Relaxed structures from a DFT study of Li on Sr's site in SrBi2Ta2O9 (Cmc21)

They can include metastable forms and reference structures, such as a clean host or a free molecule. Learned potentials proposed many of the starting structures, and made any amorphous part.

A periodic cell (Bi36LiO162Sr17Ta36, charge -1), relaxed in r2SCAN:
252
Lattice="12.5713 8.3291 0 12.5713 -8.3291 0 0 0 -16.6749" pbc="T T T"
Li 12.587 -6.231 -16.626
Bi 7.53 -1.206 -16.307
Bi 17.611 -1.205 -16.307
Bi 5.015 1.574 -16.296
Bi 20.127 1.575 -16.296
Bi 7.557 4.356 -16.307
Bi 17.584 4.356 -16.307
O 10.453 -2.718 -15.513
O 14.69 -2.713 -15.518
O 2.174 0.045 -15.49
O 22.968 0.038 -15.483
O 10.452 2.849 -15.522
O 14.69 2.851 -15.524
O 10.967 -5.521 -15.432
O 14.18 -5.515 -15.427
O 10.871 0.048 -15.408
O 14.27 0.05 -15.406
O 10.882 5.596 -15.41
O 14.261 5.599 -15.409
O 6.288 -2.674 -15.114
O 18.853 -2.674 -15.114
O 6.265 0.098 -15.104
O 18.877 0.098 -15.104
O 6.296 2.876 -15.11
O 18.846 2.876 -15.11
Ta 10.513 -6.92 -14.052
Ta 14.63 -6.92 -14.051
O 12.571 -1.625 -14.089
O 8.62 -0.999 -14.115
O 16.522 -0.999 -14.114
O 3.912 1.833 -14.145
O 21.233 1.835 -14.148
O 12.571 3.914 -14.083
O 8.623 4.556 -14.112
O 16.519 4.556 -14.112
O 12.572 -7.201 -14.014
Sr 12.571 -4.133 -13.975
Ta 10.467 -1.371 -14.015
Ta 14.675 -1.37 -14.015
Sr 12.571 1.4 -13.993
Ta 10.475 4.192 -14.023
Ta 14.666 4.192 -14.023
Sr 12.57 6.963 -14.013
Bi 7.547 -4.339 -13.535
Bi 17.595 -4.339 -13.534
Bi 5.023 -1.56 -13.523
Bi 20.118 -1.56 -13.524
Bi 7.537 1.22 -13.528
Bi 17.605 1.22 -13.528
O 10.454 -2.844 -12.739
O 14.688 -2.847 -12.742
O 2.129 -0.061 -12.74
O 23.014 -0.057 -12.736
O 10.456 2.702 -12.747
O 14.685 2.701 -12.749
O 10.874 -5.588 -12.634
O 14.269 -5.59 -12.631
O 10.873 -0.05 -12.627
O 14.269 -0.051 -12.626
O 10.878 5.508 -12.63
O 14.264 5.506 -12.629
O 6.298 -2.861 -12.33
O 18.844 -2.861 -12.33
O 6.267 -0.084 -12.331
O 18.875 -0.084 -12.331
O 6.292 2.687 -12.336
O 18.85 2.687 -12.336
O 8.62 -4.547 -11.333
O 16.522 -4.546 -11.332
O 12.571 -3.911 -11.303
O 3.946 -1.775 -11.335
O 21.196 -1.775 -11.335
O 8.621 1.008 -11.338
O 16.521 1.009 -11.338
O 12.571 1.635 -11.309
O 12.571 7.193 -11.312
Sr 12.57 -6.942 -11.229
Ta 10.47 -4.179 -11.24
Ta 14.672 -4.179 -11.24
Ta 2.098 -1.385 -11.247
Sr 12.571 -1.391 -11.209
Ta 23.044 -1.385 -11.247
Ta 10.469 1.386 -11.239
Ta 14.672 1.386 -11.238
Sr 12.571 4.162 -11.216
Bi 7.536 -1.205 -10.746
Bi 17.606 -1.205 -10.746
Bi 5.026 1.571 -10.746
Bi 20.116 1.571 -10.746
Bi 7.539 4.349 -10.749
Bi 17.602 4.349 -10.749
O 10.454 -2.696 -9.966
O 14.687 -2.694 -9.967
O 2.115 0.084 -9.966
O 23.027 0.081 -9.963
O 10.456 2.86 -9.967
O 14.685 2.861 -9.968
O 10.876 -5.497 -9.847
O 14.266 -5.496 -9.845
O 10.872 0.058 -9.847
O 14.27 0.059 -9.847
O 10.875 5.612 -9.85
O 14.267 5.613 -9.849
O 6.299 -2.678 -9.551
O 18.843 -2.678 -9.551
O 6.266 0.098 -9.552
O 18.875 0.098 -9.551
O 6.297 2.875 -9.552
O 18.845 2.875 -9.553
O 8.62 -0.998 -8.557
O 16.522 -0.999 -8.556
O 3.945 1.78 -8.557
O 21.197 1.78 -8.557
O 8.622 4.553 -8.558
O 16.52 4.553 -8.557
O 12.571 -7.182 -8.529
Ta 10.473 -6.926 -8.456
Ta 14.668 -6.926 -8.456
O 12.571 -1.628 -8.531
Ta 10.469 -1.373 -8.457
Ta 14.673 -1.373 -8.457
O 12.571 3.922 -8.532
Ta 10.473 4.191 -8.456
Ta 14.668 4.191 -8.456
Sr 12.571 -4.147 -8.436
Sr 12.571 1.401 -8.436
Sr 12.571 6.953 -8.434
Bi 7.542 -4.339 -7.962
Bi 17.599 -4.339 -7.962
Bi 5.021 -1.565 -7.963
Bi 20.119 -1.565 -7.963
Bi 7.529 1.215 -7.958
Bi 17.612 1.215 -7.958
O 10.455 -2.853 -7.188
O 14.687 -2.855 -7.189
O 2.116 -0.083 -7.195
O 23.026 -0.08 -7.192
O 10.456 2.699 -7.191
O 14.685 2.698 -7.192
O 10.875 -5.604 -7.065
O 14.267 -5.606 -7.063
O 10.874 -0.052 -7.066
O 14.268 -0.053 -7.066
O 10.876 5.502 -7.066
O 14.266 5.501 -7.065
O 6.297 -2.869 -6.772
O 18.844 -2.869 -6.772
O 6.26 -0.095 -6.77
O 18.88 -0.095 -6.771
O 6.286 2.68 -6.766
O 18.854 2.681 -6.766
O 8.624 -4.546 -5.774
O 16.517 -4.547 -5.773
O 12.571 -3.911 -5.755
O 3.945 -1.782 -5.782
O 21.196 -1.783 -5.782
O 8.62 1.005 -5.778
O 16.521 1.005 -5.778
Sr 12.571 -6.948 -5.653
Ta 10.475 -4.179 -5.67
Ta 14.666 -4.178 -5.67
Ta 2.099 -1.383 -5.664
Sr 12.571 -1.391 -5.657
Ta 23.042 -1.384 -5.665
Ta 10.469 1.382 -5.678
Ta 14.673 1.383 -5.679
O 12.571 1.631 -5.749
Sr 12.571 4.159 -5.654
O 12.571 7.189 -5.748
Bi 7.523 -1.206 -5.18
Bi 17.617 -1.206 -5.18
Bi 4.999 1.573 -5.167
Bi 20.141 1.573 -5.167
Bi 7.54 4.344 -5.181
Bi 17.601 4.344 -5.181
O 10.456 -2.689 -4.412
O 14.686 -2.686 -4.415
O 2.136 0.096 -4.423
O 23.004 0.093 -4.42
O 10.452 2.857 -4.413
O 14.689 2.858 -4.414
O 10.878 -5.485 -4.279
O 14.263 -5.481 -4.274
O 10.871 0.055 -4.285
O 14.271 0.056 -4.284
O 10.875 5.61 -4.284
O 14.267 5.611 -4.283
O 6.292 -2.68 -3.989
O 18.849 -2.68 -3.99
O 6.258 0.105 -3.989
O 18.883 0.105 -3.989
O 6.285 2.873 -3.987
O 18.856 2.874 -3.987
O 12.57 -7.212 -3.071
O 12.571 -1.63 -2.966
O 8.62 -1.002 -2.993
O 16.522 -1.003 -2.993
O 3.903 1.811 -2.987
O 21.236 1.809 -2.99
O 12.571 3.904 -2.986
O 8.624 4.547 -2.995
O 16.518 4.547 -2.995
Ta 10.518 -6.927 -2.857
Ta 14.621 -6.926 -2.855
Sr 12.569 -4.146 -2.876
Ta 10.467 -1.375 -2.898
Ta 14.674 -1.375 -2.9
Sr 12.571 1.393 -2.877
Ta 10.477 4.184 -2.892
Ta 14.664 4.184 -2.892
Sr 12.571 6.953 -2.86
Bi 7.548 -4.34 -2.408
Bi 17.593 -4.34 -2.408
Bi 4.998 -1.572 -2.382
Bi 20.143 -1.571 -2.384
Bi 7.526 1.213 -2.407
Bi 17.615 1.213 -2.406
O 2.152 -0.139 -1.683
O 22.989 -0.134 -1.678
O 10.449 -2.874 -1.638
O 14.694 -2.88 -1.645
O 10.455 2.683 -1.636
O 14.687 2.681 -1.639
O 10.95 -5.634 -1.481
O 14.184 -5.643 -1.471
O 10.872 -0.064 -1.502
O 14.271 -0.066 -1.501
O 10.889 5.477 -1.506
O 14.253 5.475 -1.505
O 6.295 -2.868 -1.206
O 18.846 -2.868 -1.205
O 6.261 -0.096 -1.21
O 18.881 -0.096 -1.21
O 6.29 2.684 -1.217
O 18.851 2.684 -1.217
O 8.649 -4.581 -0.219
O 16.493 -4.582 -0.223
O 12.572 -3.882 -0.2
O 3.914 -1.804 -0.241
O 21.227 -1.804 -0.241
O 8.619 1.003 -0.218
O 16.523 1.003 -0.218
O 12.571 1.627 -0.19
O 12.571 7.155 -0.191
Ta 10.492 -4.188 -0.121
Ta 14.651 -4.184 -0.122
Ta 2.056 -1.36 -0.122
Sr 12.57 -1.383 -0.092
Ta 23.085 -1.361 -0.122
Ta 10.466 1.378 -0.122
Ta 14.675 1.379 -0.122
Sr 12.571 4.157 -0.094

A periodic cell (Bi16LiO72Sr7Ta16, charge -1), relaxed in r2SCAN with forces of up to 0.17 eV/Å left:
112
Lattice="0 0 -11.1166 0 11.1055 -5.5583 12.5713 -2.7764 0" pbc="T T T"
O 10.379 8.389 -15.513
O 1.699 8.379 -15.433
O 6.298 8.444 -15.125
O 8.621 4.562 -14.125
O 0.002 6.704 -14.096
O 3.952 7.339 -14.127
Ta 10.473 4.198 -14.031
Ta 2.102 6.973 -14.028
Sr 0.002 9.732 -14.019
Bi 5.012 3.988 -13.538
Bi 7.535 6.774 -13.545
Bi 5.035 9.56 -13.534
O 10.451 2.701 -12.767
O 2.132 5.478 -12.766
O 10.462 8.269 -12.768
O 1.667 2.742 -12.663
O 10.877 5.517 -12.649
O 1.697 8.294 -12.649
O 6.299 8.239 -12.352
O 6.289 2.689 -12.345
O 6.269 5.465 -12.347
O 8.623 6.562 -11.358
O 3.952 9.352 -11.361
O 8.657 0.982 -11.348
Ta 10.51 1.371 -11.26
O 3.92 3.751 -11.348
Ta 2.068 4.146 -11.257
O 0.005 4.479 -11.338
O 12.569 7.192 -11.313
Sr 0 6.971 -11.231
Ta 10.468 6.962 -11.246
Ta 2.105 9.739 -11.246
Bi 7.553 -1.184 -10.758
Bi 5.016 1.587 -10.76
Bi 7.544 4.363 -10.764
Bi 5.042 7.141 -10.757
Li 12.541 -1.009 -10.612
O 2.202 0.058 -9.955
O 10.458 2.833 -9.966
O 2.127 5.609 -9.966
O 10.424 8.427 -9.996
O 10.962 0.023 -9.899
O 1.616 2.804 -9.896
O 10.865 5.61 -9.875
O 1.713 8.385 -9.876
O 6.276 0.116 -9.564
O 6.29 2.895 -9.572
O 6.284 5.67 -9.57
O 6.299 8.451 -9.565
O 8.648 -0.943 -8.592
O -0.001 1.127 -8.575
O 3.925 1.835 -8.589
O 8.625 4.564 -8.567
O 0.004 6.708 -8.572
O 3.953 7.342 -8.554
Ta 10.487 -1.361 -8.492
Ta 2.083 1.418 -8.496
Ta 10.477 4.193 -8.47
Ta 2.1 6.97 -8.469
Sr -0.001 4.211 -8.443
Sr 0.004 9.736 -8.443
Bi 7.541 1.232 -7.975
Bi 5.027 4.007 -7.984
Bi 7.565 6.777 -7.96
Bi 5.007 9.546 -7.958
O 10.418 8.208 -7.256
O 2.103 -0.059 -7.211
O 10.461 2.705 -7.207
O 2.113 5.483 -7.206
O 10.889 -0.038 -7.098
O 1.681 2.738 -7.1
O 10.897 5.497 -7.089
O 1.675 8.273 -7.09
O 6.286 -0.09 -6.788
O 6.284 2.691 -6.789
O 6.281 5.47 -6.788
O 6.298 8.243 -6.784
O 8.63 1.013 -5.795
O 3.944 3.785 -5.798
O 0 4.43 -5.77
O 8.652 6.536 -5.814
O 3.922 9.313 -5.821
O 0.002 9.975 -5.75
Sr 0.002 1.386 -5.679
Ta 10.481 1.384 -5.689
Ta 2.095 4.158 -5.692
Sr 0.003 6.95 -5.664
Ta 10.508 6.978 -5.696
Ta 2.064 9.756 -5.694
Bi 7.563 -1.188 -5.172
Bi 5.013 1.585 -5.178
Bi 7.546 4.367 -5.204
Bi 5.016 7.148 -5.203
O 2.135 0.096 -4.438
O 10.457 2.86 -4.421
O 2.116 5.632 -4.42
O 10.881 0.059 -4.316
O 1.69 2.834 -4.321
O 10.879 5.603 -4.315
O 6.287 0.127 -4.005
O 6.287 2.894 -4.003
O 6.272 5.666 -4.012
O 0 1.127 -3.087
O 8.653 -0.966 -3.011
O 3.918 1.8 -3.015
Ta 10.517 -1.36 -2.875
Ta 2.058 1.417 -2.874
Sr 0.005 4.188 -2.894
Bi 7.553 1.219 -2.418
O 2.155 -0.123 -1.7
O 10.918 -0.041 -1.534
O 6.279 -0.086 -1.228

A periodic cell (Bi16LiO72Sr7Ta16, charge +1), relaxed in r2SCAN with forces of up to 0.31 eV/Å left:
112
Lattice="0 0 -11.1166 0 11.1055 -5.5583 12.5713 -2.7764 0" pbc="T T T"
O 1.674 8.398 -15.384
O 10.41 8.354 -15.42
O 6.283 8.443 -15.116
O 8.608 4.508 -14.077
O -0.001 6.692 -14.09
O 3.941 7.332 -14.114
Ta 10.46 4.166 -13.996
Sr 12.555 6.906 -14.001
Ta 2.086 6.963 -13.987
Bi 4.998 3.992 -13.517
Bi 7.515 6.797 -13.533
Bi 5.02 9.588 -13.526
O 2.095 5.407 -12.807
O 10.739 8.317 -12.753
O 10.511 2.663 -12.699
O 10.865 5.498 -12.628
O 1.702 8.261 -12.598
O 1.618 2.615 -12.479
O 6.331 2.705 -12.326
O 6.254 5.493 -12.319
O 6.287 8.262 -12.338
O 8.674 0.961 -11.351
O 3.956 3.78 -11.423
O 8.638 6.668 -11.417
O 3.938 9.407 -11.39
Li 12.441 -1.097 -11.304
Ta 10.504 1.335 -11.21
Ta 2.102 4.123 -11.225
Sr 12.564 4.168 -11.193
O 0.04 4.397 -11.189
Ta 10.489 6.95 -11.228
Ta 2.09 9.744 -11.207
O 0.006 9.902 -11.209
Bi 7.46 -1.24 -10.858
Bi 5.087 1.558 -10.812
Bi 7.522 4.359 -10.759
Bi 5.037 7.125 -10.766
O 2.186 5.737 -10.069
O 1.988 0.18 -9.998
O 10.456 2.771 -9.897
O 10.795 5.58 -9.868
O 10.439 8.402 -9.947
O 10.922 -0.067 -9.796
O 1.768 8.442 -9.798
O 6.301 0.109 -9.587
O 0.661 0.788 -9.574
O 6.299 2.892 -9.562
O 1.968 3.029 -9.628
O 6.274 5.674 -9.557
O 6.271 8.459 -9.557
O 0.014 6.735 -8.564
Ta 10.272 -1.358 -8.453
O 8.597 4.542 -8.512
Ta 2.127 6.903 -8.502
O 3.967 7.331 -8.493
O 8.49 -1.098 -8.363
Ta 2.255 1.507 -8.37
Sr 12.549 1.453 -8.437
O 4.085 1.61 -8.427
Ta 10.445 4.177 -8.435
Sr 12.535 6.922 -8.433
Bi 7.483 1.281 -7.959
Bi 5.048 4.059 -7.952
Bi 5.016 9.548 -8.014
Bi 7.569 6.772 -7.924
O 2.103 5.394 -7.266
O 1.933 -0.054 -7.234
O 10.489 2.694 -7.16
O 10.393 8.206 -7.196
O 10.958 -0.099 -7.107
O 10.852 5.481 -7.062
O 1.59 2.65 -7.011
O 1.71 8.2 -7.026
O 6.248 -0.054 -6.756
O 6.293 2.718 -6.761
O 6.258 5.485 -6.773
O 6.29 8.301 -6.754
O 8.65 0.975 -5.809
O 3.908 3.748 -5.825
O 8.625 6.557 -5.788
O 12.539 7.13 -5.768
Ta 2.019 9.62 -5.767
Ta 10.489 1.355 -5.662
O 0.008 4.405 -5.734
Ta 10.493 6.961 -5.654
O 3.89 9.448 -5.65
Sr 12.552 -1.432 -5.551
Sr 12.525 4.144 -5.637
Ta 2.071 4.178 -5.633
Bi 7.525 -1.195 -5.199
Bi 5.008 1.585 -5.164
Bi 7.54 4.37 -5.163
Bi 4.978 7.152 -5.144
O 2.154 0.154 -4.452
O 2.141 5.689 -4.466
O 10.442 2.804 -4.372
O 10.874 0.04 -4.27
O 10.836 5.56 -4.289
O 1.71 2.883 -4.214
O 6.264 0.099 -3.972
O 6.305 2.865 -3.985
O 6.244 5.668 -4.006
O 8.651 -0.956 -2.95
O 0.003 1.111 -3.019
O 3.914 1.804 -2.926
Ta 10.492 -1.382 -2.839
Ta 2.059 1.391 -2.825
Sr 12.561 1.389 -2.823
Bi 7.564 1.229 -2.447
O 2.131 -0.194 -1.718
O 10.983 -0.118 -1.435
O 6.259 -0.053 -1.226

A periodic cell (Bi16LiO72Sr7Ta16, charge +1), relaxed in r2SCAN with forces of up to 0.27 eV/Å left:
112
Lattice="0 0 -11.1166 0 11.1055 -5.5583 12.5713 -2.7764 0" pbc="T T T"
O 1.641 8.36 -15.417
O 10.235 8.208 -15.319
O 6.281 8.402 -15.107
O 8.611 4.59 -14.17
Ta 10.467 4.253 -14.078
O 3.923 7.305 -14.116
O 12.524 3.906 -14.01
Ta 2.074 6.971 -14.025
Sr 12.563 6.966 -14.042
Bi 5.016 3.996 -13.568
Bi 7.491 6.785 -13.58
Bi 5.016 9.57 -13.553
O 2.036 5.476 -12.73
O 10.843 5.554 -12.661
O 1.602 2.7 -12.561
O 10.265 2.782 -12.647
O 1.687 8.312 -12.647
O 10.531 8.326 -12.605
O 6.324 2.697 -12.373
O 6.243 5.49 -12.347
O 6.275 8.262 -12.342
Li 12.525 -1.041 -11.645
O 3.952 3.813 -11.428
O 3.914 9.44 -11.411
Ta 10.529 1.499 -11.342
O 8.606 6.575 -11.308
O 12.525 1.618 -11.187
Ta 2.121 4.144 -11.243
Ta 10.46 6.89 -11.166
Sr 0.055 6.969 -11.219
O 12.538 7.141 -11.211
Ta 2.064 9.752 -11.243
O 8.866 0.744 -10.936
Bi 5.116 1.536 -10.878
Bi 7.538 -1.222 -10.809
Bi 7.536 4.399 -10.77
Bi 5.025 7.141 -10.775
O 2.128 5.641 -9.966
O 2.214 0.04 -9.888
O 10.852 5.5 -9.885
O 1.734 8.399 -9.86
O 10.512 2.678 -9.788
O 1.877 2.867 -9.773
O 10.432 8.325 -9.848
O 11.711 -0.7 -9.705
O 6.277 0.093 -9.597
O 6.302 2.864 -9.585
O 6.248 5.662 -9.571
O 6.268 8.455 -9.571
O 12.501 -1.516 -8.7
O 8.625 4.54 -8.562
O 8.536 -1.026 -8.519
Ta 2.251 1.437 -8.486
O 0.015 6.708 -8.517
O 3.95 7.375 -8.511
Ta 10.321 -1.474 -8.382
O 4.06 1.659 -8.358
Sr 0.051 4.183 -8.444
Ta 10.472 4.164 -8.417
Ta 2.094 6.972 -8.448
Sr 0.008 9.742 -8.437
Bi 7.506 1.247 -8.032
Bi 5.044 4.019 -7.996
Bi 7.555 6.775 -7.966
Bi 4.974 9.496 -7.961
O 1.83 -0.002 -7.191
O 10.811 0.005 -7.178
O 2.118 5.479 -7.181
O 1.705 2.709 -7.063
O 10.897 5.547 -7.105
O 1.665 8.286 -7.061
O 10.363 8.314 -7.107
O 10.462 2.786 -7.049
O 6.255 -0.065 -6.795
O 6.299 2.7 -6.795
O 6.265 5.463 -6.81
O 6.285 8.241 -6.782
O 12.567 1.585 -5.753
O 3.96 3.792 -5.774
O 8.641 6.486 -5.834
O 3.909 9.311 -5.778
O 8.613 0.996 -5.743
Ta 10.454 1.359 -5.669
Ta 2.104 4.138 -5.686
Sr 0.004 6.903 -5.695
Ta 10.492 6.989 -5.692
O 12.535 7.255 -5.697
Ta 2.056 9.755 -5.671
Sr 0.015 1.375 -5.634
Bi 5.026 1.587 -5.27
Bi 7.521 -1.212 -5.224
Bi 7.567 4.381 -5.229
Bi 4.991 7.133 -5.195
O 2.107 0.107 -4.4
O 10.9 5.532 -4.353
O 2.061 5.612 -4.391
O 10.883 -0.006 -4.321
O 1.718 2.828 -4.268
O 10.462 2.75 -4.285
O 6.258 0.114 -4.033
O 6.32 2.828 -4.004
O 6.263 5.645 -4.031
O 12.555 -1.634 -2.964
O 8.639 -0.945 -3.015
Ta 10.481 -1.358 -2.871
Ta 2.088 1.411 -2.853
O 3.926 1.812 -2.912
Sr 0.032 4.178 -2.947
Bi 7.478 1.238 -2.602
O 2.144 -0.12 -1.65
O 10.942 -0.032 -1.465
O 6.3 -0.026 -1.22

A periodic cell (Bi16LiO72Sr7Ta16, charge +1), relaxed in HSE06 with forces of up to 0.21 eV/Å left:
112
Lattice="0 0 -11.1166 0 11.1055 -5.5583 12.5713 -2.7764 0" pbc="T T T"
O 0.609 10.89 -16.315
O 1.649 8.393 -15.495
O 10.418 8.29 -15.436
O 6.302 8.432 -15.111
O 8.679 4.549 -14.217
O 3.905 7.348 -14.158
O -0.001 6.708 -14.099
Ta 10.513 4.169 -14.023
Ta 2.075 6.963 -14.014
Sr 12.564 6.972 -14.005
Bi 5 3.924 -13.453
Bi 7.534 6.728 -13.469
Bi 5.037 9.521 -13.49
O 2.111 5.469 -12.77
O 10.462 2.751 -12.711
O 10.866 5.544 -12.685
O 1.678 8.284 -12.665
O 10.446 8.317 -12.676
O 1.623 2.663 -12.609
O 6.313 2.648 -12.342
O 6.294 5.4 -12.332
O 6.253 8.168 -12.346
O 8.702 0.97 -11.375
O 3.875 3.72 -11.373
O 3.929 9.306 -11.371
Ta 2.038 4.102 -11.264
O 0.004 4.474 -11.346
O 8.628 6.553 -11.344
Ta 2.09 9.732 -11.26
O 0.002 9.952 -11.296
Ta 10.545 1.353 -11.228
Sr 12.556 4.186 -11.244
Ta 10.457 6.947 -11.244
Li 12.547 -0.98 -11.098
Bi 7.563 -1.213 -10.687
Bi 5.021 1.537 -10.698
Bi 7.501 4.316 -10.722
Bi 4.993 7.149 -10.749
O 1.887 0.049 -10.069
O 2.104 5.595 -9.966
O 10.983 -0.024 -9.914
O 1.588 2.821 -9.864
O 10.487 2.764 -9.88
O 10.861 5.548 -9.897
O 10.479 8.314 -9.875
O 1.698 8.372 -9.888
O 6.325 0.127 -9.566
O 6.235 2.893 -9.566
O 6.257 5.662 -9.575
O 6.279 8.428 -9.578
O 3.833 1.603 -8.735
O 8.681 -0.962 -8.618
Sr 12.539 6.943 -8.576
O 3.887 7.343 -8.564
Ta 10.512 -1.384 -8.497
Ta 10.48 4.185 -8.45
O 8.654 4.532 -8.545
O -0.001 6.722 -8.541
Ta 2.075 6.904 -8.521
O 12.562 -1.632 -8.4
Sr 12.533 1.429 -8.426
Ta 1.986 1.461 -8.427
Bi 7.445 6.742 -8.032
Bi 5.105 9.555 -7.997
Bi 7.535 1.193 -7.926
Bi 5.02 3.975 -7.903
O 2.101 -0.098 -7.246
O 2.079 5.501 -7.178
O 10.846 -0.008 -7.111
O 1.742 2.743 -7.077
O 10.504 2.764 -7.111
O 10.926 5.583 -7.066
O 10.634 8.232 -7.082
O 1.59 8.304 -7.079
O 6.351 -0.183 -6.79
O 6.211 2.595 -6.794
O 6.271 5.393 -6.821
O 6.251 8.172 -6.827
O 3.931 3.782 -5.767
O 0.012 4.351 -5.751
Ta 2.214 9.595 -5.806
Sr 12.548 -1.39 -5.661
O 8.636 1.004 -5.75
Ta 10.482 1.345 -5.669
Sr 12.544 4.073 -5.684
O 8.516 6.602 -5.733
Ta 10.278 6.915 -5.668
O 4.016 9.406 -5.687
Ta 2.095 4.168 -5.635
Bi 7.581 -1.174 -5.156
Bi 4.986 1.558 -5.089
Bi 7.496 4.272 -5.124
Bi 5.076 7.096 -5.135
O 2.144 0.093 -4.469
O 10.516 2.805 -4.371
O 2.086 5.643 -4.415
O 10.974 5.619 -4.393
O 10.868 0.003 -4.298
O 1.714 2.838 -4.288
O 6.309 0.079 -3.984
O 6.257 2.874 -4.003
O 6.291 5.648 -4.011
O 0.043 1.104 -3.086
O 3.903 1.791 -3.01
O 8.716 -1.053 -2.934
Ta 2.046 1.366 -2.866
Sr -0.001 4.17 -2.899
Ta 10.553 -1.396 -2.83
Bi 7.604 1.175 -2.317
O 2.222 -0.194 -1.748
O 10.98 -0.05 -1.517
O 6.353 -0.154 -1.238

A periodic cell (Bi16LiO72Sr7Ta16, charge -1), relaxed in HSE06 with forces of up to 0.18 eV/Å left:
112
Lattice="0 0 -11.1166 0 11.1055 -5.5583 12.5713 -2.7764 0" pbc="T T T"
O 10.4 8.37 -15.51
O 1.676 8.368 -15.43
O 6.257 8.478 -15.115
O 8.652 4.546 -14.131
O 0.001 6.685 -14.097
O 3.92 7.325 -14.133
Ta 10.492 4.183 -14.023
Ta 2.08 6.96 -14.022
Sr 0 9.723 -14.009
Bi 5.009 3.954 -13.455
Bi 7.542 6.744 -13.467
Bi 5.029 9.53 -13.453
O 10.467 2.683 -12.769
O 2.106 5.459 -12.772
O 10.49 8.255 -12.766
O 1.63 2.707 -12.635
O 10.888 5.494 -12.647
O 1.685 8.271 -12.648
O 6.252 2.626 -12.336
O 6.312 5.403 -12.341
O 6.255 8.174 -12.345
O 3.889 3.737 -11.356
O 8.652 6.552 -11.361
O 3.92 9.337 -11.365
O 8.682 0.966 -11.349
O 0.001 4.463 -11.341
O 0.001 9.956 -11.323
Ta 10.521 1.364 -11.248
Ta 2.051 4.14 -11.248
Ta 10.486 6.95 -11.238
Sr 0.001 6.957 -11.222
Ta 2.084 9.727 -11.236
Li 0.001 1.865 -10.752
Bi 7.562 -1.189 -10.676
Bi 5.015 1.582 -10.681
Bi 7.542 4.364 -10.683
Bi 5.039 7.141 -10.672
O 2.169 0.043 -9.953
O 10.475 2.822 -9.971
O 2.104 5.6 -9.972
O 10.455 8.405 -9.992
O 10.969 0.026 -9.889
O 1.604 2.804 -9.887
O 10.883 5.598 -9.873
O 1.694 8.374 -9.873
O 6.319 0.149 -9.558
O 6.248 2.927 -9.566
O 6.319 5.7 -9.564
O 6.257 8.486 -9.561
O 8.681 -0.955 -8.594
O -0.001 1.115 -8.57
O 3.892 1.819 -8.594
O 8.656 4.551 -8.568
O 0.003 6.685 -8.577
O 3.919 7.33 -8.561
Ta 10.518 -1.375 -8.49
Ta 2.056 1.402 -8.489
Ta 10.496 4.181 -8.457
Ta 2.078 6.957 -8.456
Sr 0.001 4.194 -8.427
Sr 0.001 9.721 -8.434
Bi 7.55 1.195 -7.893
Bi 5.026 3.968 -7.901
Bi 7.577 6.74 -7.873
Bi 5.005 9.511 -7.874
O 10.442 8.193 -7.251
O 2.082 -0.073 -7.209
O 10.485 2.693 -7.205
O 2.093 5.465 -7.208
O 10.902 -0.056 -7.094
O 1.668 2.72 -7.094
O 10.916 5.477 -7.089
O 1.659 8.253 -7.088
O 6.331 -0.158 -6.78
O 6.239 2.618 -6.779
O 6.325 5.399 -6.78
O 6.259 8.176 -6.774
O 8.659 1 -5.798
O 3.913 3.767 -5.797
O 0.001 4.417 -5.773
O 8.684 6.514 -5.821
O 3.891 9.297 -5.818
O 0 9.947 -5.756
Sr 0 1.375 -5.665
Ta 10.5 1.369 -5.679
Ta 2.075 4.144 -5.678
Sr 0.001 6.935 -5.655
Ta 10.53 6.968 -5.683
Ta 2.045 9.745 -5.682
Bi 7.568 -1.191 -5.087
Bi 5.008 1.583 -5.095
Bi 7.549 4.365 -5.124
Bi 5.018 7.147 -5.123
O 2.113 0.076 -4.433
O 10.48 2.843 -4.421
O 2.094 5.621 -4.423
O 10.897 0.051 -4.31
O 1.675 2.827 -4.309
O 10.896 5.59 -4.312
O 6.331 0.161 -3.996
O 6.243 2.928 -3.995
O 6.319 5.704 -4.008
O -0.001 1.107 -3.088
O 8.689 -0.978 -3.009
O 3.883 1.792 -3.007
Ta 10.539 -1.375 -2.857
Ta 2.034 1.402 -2.856
Sr 0 4.174 -2.882
Bi 7.558 1.182 -2.335
O 2.125 -0.137 -1.693
O 10.941 -0.069 -1.519
O 6.32 -0.15 -1.217
